Calculated properties

PET-OMat-S (machine-learned potential) run on Ni4Si3Ge [Pm], -2.25% biaxial strain in the (010) plane finished: strain energy = 2.709 meV atom⁻¹, mean in-plane stress σ_∥ (positive = tensile) = -1.401 GPa
DFT-PBE run on Sc3InN4 [C2/m], +1.5% uniaxial strain along [001], other dimensions held finished: calculated VBM–CBM gap = 0.79 eV
DFT (LDA) run on monoclinic Br2Cl3F3 [Cm, No. 8], +2.25% biaxial strain in (001), no Poisson relaxation (remark: doubtful: it relaxed to a cell whose proportions differ from the given one's by over 8%) finished: calculated smallest direct gap = 1.485 eV
DFT-r2SCAN run on rock-salt AlSb [Fm-3m] finished: volume per atom = 23.5 Å3/atom; vs experiment: AlSb (F-43m): volume = 28.86 Å³/atom (diffraction)